Comparing methods with experiment: lattice constant c

ZrSnTe (P4/nmm): experiment: 8.711 Å | calculated: DFT-PBEsol 8.68 Å; DFT-r2SCAN 8.784 Å; DFT-PBE 8.788 Å
Eu5Bi3 (P63/mcm): experiment: 7.326 Å (diffraction) | calculated: DFT-PBEsol 6.889 Å
CrN2 (P63/mmc): experiment: 7.367 Å (synchrotron X-ray diffraction at 0.1 MPa) | calculated: DFT-r2SCAN 7.32 Å
GdCr4Al8 (I4/mmm): experiment: 5.128 Å (CeMn4Al8 type) | calculated: PBE+U 5.058 Å
Zr2Co2In (P4/mbm): experiment: 3.316 Å (powder, X-ray diffraction) | calculated: DFT-PBEsol 3.261 Å; DFT-PBE 3.292 Å
Li2PbF6 (P-31m): experiment: 4.663 Å (293 K, powder X-ray diffraction) | calculated: DFT-PBEsol 4.671 Å; DFT-r2SCAN 4.667 Å
Sr2Fe2OS2F2 (I4/mmm): experiment: 17.991 Å (tetragonal layered oxychalcogenide, 300 K, neutron powder diffraction) | calculated: DFT-PBE 18.26 Å; DFT-PBEsol 17.85 Å; DFT-r2SCAN 18.05 Å
LiBGeO4 (I-4): experiment: 6.898 Å | calculated: DFT-PBE 6.989 Å; DFT-PBEsol 6.9 Å; DFT-r2SCAN 6.908 Å